With r2SCAN, we obtain for Ba4Be4Ge19 (I-43m) a volume of 21.2 Å³/atom. Calculations on antiperovskite Rb₃AuO (Pm3̄m) with r2SCAN yield a volume of 33.4 Å³/atom. Experiment gives it a volume of 33.29 Å³/atom (diffraction). Calculations on CaY₁₁Rh₆Pt₃₀ (P3̄m1) with r2SCAN yield a volume of 17.0 Å³/atom. With r2SCAN, we obtain for CsBa₂Sr₂Ca₂H₅S₄ (I4/mmm) a volume of 23.6 Å³/atom. With r2SCAN+rVV10, we obtain for BaCuScTe₃ (Cmcm) a volume of 29.0 Å³/atom. Calculations on Mn₈VSi₁₅O₄₀ (P1̄) with r2SCAN+U yield a volume of 9.8 Å³/atom. With r2SCAN, we obtain for MgZr₆O₁₂ (R3̄) a volume of 11.7 Å³/atom. With PBEsol, we obtain for Co₄Ni₃Pt₈ (I4/mmm) a volume of 13.1 Å³/atom.